We ran PET-OMat-S+D3(BJ) (machine-learned potential) on Ba2SrCaS4 (Imma) and found that its average volume per atom is 28.5 Å³ per atom.

When C6H2B2Cl2Se4 (P-1) is calculated with r2SCAN+D3(BJ), the largest Se–ligand distance in the first coordination shell is 1.927 Å.

Measurements on CrB2 (hexagonal, P6/mmm) find a formation enthalpy of -30 kcal/mol. We ran hybrid DFT (HSE06) on CrB2 (chromium diboride) (R-3m) (remark: doubtful: it includes the strain energy of another functional's geometry) and found that its ΔEf is -0.06 eV/atom.

Measurements on CeAu2In (Fm-3m) find a = 7.09 Å (diffraction). We ran DFT (PBEsol) on CeAu2In (Fm-3m) and found that its lattice parameter a is 7.002 Å, its D_calc is 12.56 g/cc and its mean nearest-neighbour (NN) spacing is 3.032 Å.